{"compound": "monoclinic Ba2 O15 P5 Rb1", "space_group": "Pc, monoclinic", "method": "r²SCAN+D4", "calculated minimum vertical gap between the valence and conduction bands [eV]": 6.08}
{"compound": "θ-CuAl2", "method": "RPBE", "cell volume per atom [Å^3/atom]": 15.3, "experiment": "volume 14.96 Å³/atom (diffraction)"}
{"compound": "zinc blende MnS", "method": "BLYP", "remark": "without LO-TO splitting", "highest Γ-point phonon frequency [1/cm]": 262, "experiment": "MnS (rock salt, Fm-3m): highest zone-centre phonon 185 cm⁻¹ (infrared reflectance)"}
{"compound": "monoclinic Li2CO3", "method": "r²SCAN+D4", "ε_s": 5.3, "experiment": "static permittivity 4.9 (291 K, at 0.2 MHz)"}
{"compound": "monoclinic B1 Li3 O3", "space_group": "P2_1/c, monoclinic", "method": "r2SCAN", "ε_s": 6.4, "experiment": "static permittivity 5 (ceramic, approximate value, microwave frequency)"}
{"compound": "cubic Fe2 Sn1 V1", "space_group": "Fm-3m, cubic", "method": "LDA", "cell parameter a [Å]": 5.855, "experiment": "a = 5.959 Å (diffraction)"}
{"compound": "Bi2Mo3O12", "space_group": "P21/c", "method": "vdW-DF3-opt2", "heat of formation [eV atom⁻¹]": -1.93}
{"compound": "half-Heusler LiCdP", "space_group": "F-43m", "method": "revPBE", "cell volume per atom [Å^3/atom]": 19.7}
{"compound": "Gd3Ga5O12 garnet", "method": "optB86b-vdW", "orientation-averaged shear modulus G [GPa]": 79.4, "isotropic Young's modulus [GPa]": 205, "ν_iso": 0.290, "elastic constant C11 [GPa]": 263, "elastic constant C12 [GPa]": 112, "elastic constant C13 [GPa]": 112, "experiment": "shear modulus 88.25 GPa (garnet, single crystal, 298 K, Hill average of single-crystal constants, adiabatic, ultrasonic pulse), Young's modulus 225 GPa (garnet, single crystal, average from measured elastic constants, Brillouin scattering), Poisson's ratio 0.28 (garnet, single crystal, average from measured elastic constants, Brillouin scattering), C11 287 GPa (garnet), C12 114 GPa (garnet, single crystal, 298 K)"}
{"compound": "monoclinic Br2 La1 S2 Sb1", "space_group": "P2_1/c, monoclinic", "method": "r2SCAN", "heat of formation [eV atom⁻¹]": -1.52}
{"compound": "B2 TlBr", "method": "PBE", "remark": "too near zero to be told from an imaginary frequency", "zone-center TO phonon frequency [1/cm]": 16.7, "experiment": "zone-centre TO phonon 43 cm⁻¹ (infrared reflectivity oscillator fit)"}
{"compound": "benitoite (BaTiSi3O9)", "method": "BEEF-vdW", "B_0 [GPa]": 107, "experiment": "bulk modulus 117.9 GPa (benitoite, low-pressure hexagonal, single crystal, single-crystal X-ray diffraction compression)"}